NiFeB2 (#11), neutral Fe-site vacancy, 32-atom simulation cell, with respect to the elemental phases | PBE (remark: doubtful: it includes the strain energy of another functional's geometry) | formation energy: 1.8 eV
TiO2 (Pnma), (010) surface, 7.5 Å film | LDA | calculated smallest direct gap: 3.146 eV [experimental value: bulk TiO2 (anatase, I41/amd): smallest direct gap = 3.5 eV]
CuAu-I ordered InGaAs2 (P-4m2), Zn substituting for In, 1 in 8 | PBEsol | substitution energy: 0.4 eV
SiO2 (I-4m2), Bi substituting for Si (site 2 of 2), 10% Bi | PBEsol | net spin moment of the cell: 1 μB | largest spin moment on one atom: 0.182 μB
Re3Al (#225) | LDA | formation energy: 0.0 eV per atom
Si2CGe (#156) | PBEsol | lattice constant a: 3.421 Å | lattice constant c: 5.955 Å
Li2GeO3 (Cmc21), (100) surface, 9.6 Å film | PBEsol | electron affinity: 2.5 eV
half-Heusler PtTiGe (#216), (110) face, 8.3 Å thick film | PBE | electron affinity: 4.0 eV
strontium diazenide (#139), (001) face, 12.6 Å thick film | LDA | surface energy: 0.8 J/m²
NbHfC2 (#166), (10-10) face, 4.6 Å thick film | PBEsol | work function: 4.2 eV
ScAuGe (P4/nmm), (100) surface, 9.5 Å film | PBEsol (remark: doubtful: it includes the strain energy of another functional's geometry) | surface energy: 0.9 J/m²
RuScP (#189) | PBE | lattice constant a: 6.561 Å | lattice constant c: 3.633 Å | density: 6.511 g/cm³ | mean distance to the nearest neighbour: 2.534 Å | mean distance from Sc to its 11 nearest neighbours: 2.830 Å
ordered Cd0.25Zn0.75O (#6) | PBEsol | volume: 13 Å³ per atom
NbTiSrBaO6 (#47) | MACE-MPA-0 (machine-learned potential) | shear modulus (Hill average): 86.74 GPa | Young's modulus (Hill average): 220.7 GPa | highest zone-centre vibration of the computed cell: 584.8 cm⁻¹ | energy of mixing from Sr2TiNbO6 and Ba2TiNbO6 in the P4/mmm structure: 3.084 meV/atom | Poisson's ratio (Hill average): 0.272 | longitudinal speed of sound in a polycrystal: 6.951 km/s
NbTiGe2 (#65) | PBEsol | lattice constant a: 3.599 Å | lattice constant b: 4.693 Å | lattice constant c: 7.595 Å | density: 7.407 g/cm³ | mean distance to the nearest neighbour: 2.598 Å | shortest distance between two atoms: 2.579 Å
BiSb3STeSe4 (#8) | PBE+D3(BJ) | density: 6.349 g/cm³ | mean distance to the nearest neighbour: 2.681 Å | lattice constant a: 14.46 Å | lattice constant b: 4.008 Å | lattice constant c: 9.514 Å | β of the conventional cell: 95.03 °
zinc blende gallium nitride, (110) face, 6.4 Å thick film | PBE | mean distance to the nearest neighbour: 1.905 Å | distance between the film's outermost nuclei: 4.889 Å | shortest distance between two atoms: 1.864 Å
tetragonal diiron boride, (101) face, 8.0 Å thick film | LDA | work function: 4.7 eV [experimental value: Fe2B (I4/mcm): work function = 3.3 eV]
InGaP2 (P3m1), (11-20) surface, 8.1 Å film | PBE | mean distance to the nearest neighbour: 2.405 Å | distance between the film's outermost nuclei: 6.733 Å | shortest distance between two atoms: 2.327 Å
Hg2SiO4 (Fddd), sheet, 2 layers | PBE+D3(BJ) | ionization potential: 6.7 eV
hexagonal tantalum disilicide, (0001) face, 8.7 Å thick film | PBE (remark: doubtful: it includes the strain energy of another functional's geometry) | surface energy: 2.4 J/m²
In3Al2As5 (R3m), (11-20) surface, 4.2 Å film | r²SCAN | surface energy: 0.5 J/m²
ordered Ta0.75Nb0.25S2, 2D form | PBEsol (remark: doubtful) | density of states within about 0.4 eV of the Fermi level: 0.599 states/eV per atom
antimony selenide (#62) | PBE+D3(BJ) | lattice constant a: 11.68 Å | lattice constant b: 3.988 Å | lattice constant c: 11.32 Å | density: 6.051 g/cm³ | mean distance to the nearest neighbour: 2.691 Å | mean spacing of the layers: 5.839 Å [experimental value: a = 11.741, b = 3.962, c = 11.585 Å (orthorhombic, 40 K, Pnma setting, powder XRD, on the paper's own axes), density = 5.84 g/cm³ (orthorhombic)]
2H-molybdenum disulfide, Re atom occupying a Mo lattice site, site fraction 1/8 | LDA (remark: doubtful) | net spin moment of the cell: 0.000 μB | largest spin moment on one atom: 0.000 μB
NaCl-type barium selenide, (001) face, 16.4 Å thick film | HSE06+D3(BJ) | calculated band gap: 2.7 eV [experimental value: bulk BaSe (Fm-3m): band gap = 3.7 eV]
ordered Ge0.125Si0.875 (#35), (010) face, 9.5 Å slab, dangling bonds saturated with H | PBEsol | ionization potential: 4.6 eV
CdHgS2 (Pmn21), (100) surface, 4.2 Å film | LDA | ionization potential: 6.0 eV
CoNi2S4 (I41/amd), Fe substituting for Co, 1 in 4 | PBE (remark: doubtful) | lattice constant a: 6.640 Å | lattice constant c: 9.376 Å | mean distance from the doped site to its 4 nearest neighbours: 2.108 Å | change in volume per atom: -0.080 %
Hg3SeTe2 (#156) | LDA | lattice constant a: 4.482 Å | lattice constant c: 10.96 Å
VNbN2 (#25), Ta atom occupying a vanadium lattice site, site fraction 1/8 | r²SCAN | density of states within about 0.4 eV of the Fermi level: 0.138 states/eV per atom
In7P2As5 (#160), neutral As-site vacancy (site 2 of 5), supercell size: 42 atoms | r2SCAN+D3(BJ) | largest spin moment on one atom: 0.067 μB